formula  space group  functional  remark  result  experiment
monoclinic GaO(OH)  P2₁/c, #14  r2SCAN  -  volume 7.7 Å3/atom  GaO(OH) (Pnma): volume = 8.21 Å³/atom (303 K, diffraction)
(0001) rhombohedral NaSnF₃ surface  R3̄, #148  r2SCAN+rVV10  -  semilocal ionisation potential IP = E_vac − EV 5.47 eV; electron affinity at the semilocal level 2.49 eV  -
orthorhombic BiZr₂F₁₁  Ibam, #72  r2SCAN  -  formation energy -3.63 eV atom⁻¹  -
orthorhombic LuTi₂Si  Cmcm, #63  r2SCAN  -  magnetic moment per atom 0.06 Bohr magnetons per atom  -
coesite PON  -  r2SCAN  -  magnetic moment per atom 0.00 Bohr magnetons per atom  -
tetragonal LaPtGeSi₂  P4/nmm, #129  PBEsol  -  formation energy -0.85 eV atom⁻¹  -
GaInPAs grown cation-first on Ga₃InAs₄ that is strained by +0.75%  -  HSE06 with PBE spin-orbit shift and PBE potential alignment  positive if it keeps its carrier in the second material  CBO 0.189 eV  -
RbBaF3  Pnma  r2SCAN  -  magnetic moment per atom 0.00 Bohr magnetons per atom  -